Computed values

We ran BEEF-vdW on Co2HfSi2 (space group I4/mmm, No. 139) and found that its formation enthalpy is -0.72 eV atom⁻¹.
We ran TPSS on AgBPt (space group P-6m2, No. 187) (SL with (m, n) = (2, 2)) and found that its DOS within ~0.4 eV of EF is 0.301 states/eV per atom.
We ran DFT-r2SCAN on BaCuLiO2 (space group P-4m2, No. 115) (SL with (m, n) = (2, 2)) (remark: doubtful) and found that its hole effective mass (harmonic mean over directions) is 5.834 m_e.
We ran DFT-r2SCAN on gamma′-AlPt3 and found that its DOS within ~0.4 eV of EF is 0.568 states/eV per atom.
We ran SCAN on FeRuSi4 (space group Pmma, No. 51) (SL with (m, n) = (2, 2)) and found that its atomic volume is 13.1 Å³ per atom.
When Ce2Co2GeH2Si (space group P4mm, No. 99) (SL with (m, n) = (1, 1)) is calculated with AM05, the computed bandgap is 0.00 eV.
When CoNi3S2Se2 (space group P-42m, No. 111) (SL with (m, n) = (2, 2)) is calculated with DFT-PBEsol, the G_VRH is 23.81 GPa, the E_VRH is 62.17 GPa, the Poisson's ratio from the Hill-averaged bulk and shear moduli is 0.306, the aggregate compressional wave velocity VP is 3.870 km/s, the shear sound speed (polycrystalline) is 2.047 km/s and the Debye temperature (elastic) is 266.5 K.
We ran DFT-PBEsol on Cd4SeTe3 (space group R3m, No. 160) and found that its atomic volume is 32.7 Å³ per atom.
We ran DFT-r2SCAN on Sr4AgAuO4F2 (space group C2/m) (remark: doubtful) and found that its hole effective mass (harmonic mean over directions) is 8.262 m_e.
When CNbTi (space group P-3m1, No. 164) (SL with (m, n) = (2, 2)) is calculated with MACE-MPA-0 (machine-learned potential), the G_VRH is 53.62 GPa, the E_VRH is 145.5 GPa, the C11 is 345.5 GPa, the C12 is 127.6 GPa, the C13 is 77.22 GPa and the C33 is 284.2 GPa.
We ran PET-OMat-S (machine-learned potential) on MnFe3PdNi (space group Pm) and found that its formation enthalpy is 0.05 eV atom⁻¹.
When PbSnTi6 (space group Pm-3, No. 200) (SL with (m, n) = (1, 1)) is calculated with DFT-HSE06, the DOS within ~0.4 eV of EF is 1.183 states/eV per atom.
When ZrNiAuAl (space group P-3m1) is calculated with PET-OMat-S (machine-learned potential), the atomic volume is 16.8 Å³ per atom.
We ran rev-vdW-DF2 on a free-standing 2D crystal of In2O (bilayer, parallel stacking, In over O) and found that its WF is 4.50 eV.
When ZrI2Cl (space group Ama2) is calculated with rev-vdW-DF2 (remark: doubtful), the DOS within ~0.4 eV of EF is 0.603 states/eV per atom.
When LaPt4 (space group I4/mmm, No. 139) is calculated with DFT-PBEsol, the reflectivity at 589 nm is 56.69 %, the optical constant n at 589 nm is 3.663, the extinction coefficient at 589 nm is 3.476, the optical constant n at 193 nm is 1.340 and the extinction coefficient at 193 nm is 2.103.
When CuLuSi (space group P63/mmc, No. 194) is calculated with MACE-MPA-0 (machine-learned potential), the atomic volume is 17.3 Å³ per atom. In the lab, it shows a volume of 17.33 Å³/atom (diffraction).
When AsMgP (space group C222, No. 21) (SL with (m, n) = (2, 2)) is calculated with DFT-HSE06, the computed bandgap is 1.77 eV.
When AlPt2 (space group I4/mmm, No. 139) is calculated with optPBE-vdW, the bulk modulus is 192 GPa.
When CoNiFe2 (space group Imm2) is calculated with DFT-PBEsol, the atomic volume is 10.6 Å³ per atom.
When AlNbTaW (space group P4/mmm, No. 123) (SL with (m, n) = (2, 2)) is calculated with DFT-r2SCAN, the formation enthalpy is -0.15 eV atom⁻¹.
We ran r²SCAN+rVV10 on HfZrNi2Ge4 (space group P4mm) and found that its formation enthalpy is -0.58 eV atom⁻¹.
When MnS2 (space group P-3m1, No. 164) is calculated with HSEsol, the magnetic moment per atom is 1.00 Bohr magnetons per atom.
When Al4AsAu3BaSr (space group Pmm2, No. 25) (SL with (m, n) = (1, 1)) is calculated with DFT-HSE06, the DOS within ~0.4 eV of EF is 0.395 states/eV per atom.
We ran rVV10 on MoS2Se2Ti (space group P3m1, No. 156) and found that its atomic volume is 20.5 Å³ per atom.
We ran DFT-PBEsol on Cu2GdLuSi2 (space group P-3m1, No. 164) (SL with (m, n) = (1, 1)) and found that its formation enthalpy is -0.69 eV atom⁻¹.
When NbTe4V (space group P-3m1, No. 164) (SL with (m, n) = (1, 1)) is calculated with DFT (LDA), the DOS within ~0.4 eV of EF is 0.771 states/eV per atom, the spin polarisation near the Fermi level is 9.79 % and the maximum local spin moment is 0.613 μB.
When MgZnPd6Cu4 (space group P-3m1) (1 + 1 superlattice) is calculated with DFT-r2SCAN, the DOS within ~0.4 eV of EF is 0.234 states/eV per atom.
We ran HLE17 on chalcopyrite AgInS2 (space group I-42d, No. 122) and found that its hole effective mass (harmonic mean over directions) is 0.593 m_e.
We ran PET-OMat-S (machine-learned potential) on MoSi2-type AlCr2 and found that its atomic volume is 12.9 Å³ per atom.
We ran DFT-r2SCAN on Zn2In2As2SeS (space group Pm) (1 + 1 superlattice) and found that its hole effective mass (harmonic mean over directions) is 0.143 m_e.
We ran DFT-PBEsol on GaInO2 (space group R-3m, No. 166) and found that its DOS within ~0.4 eV of EF is 0.135 states/eV per atom.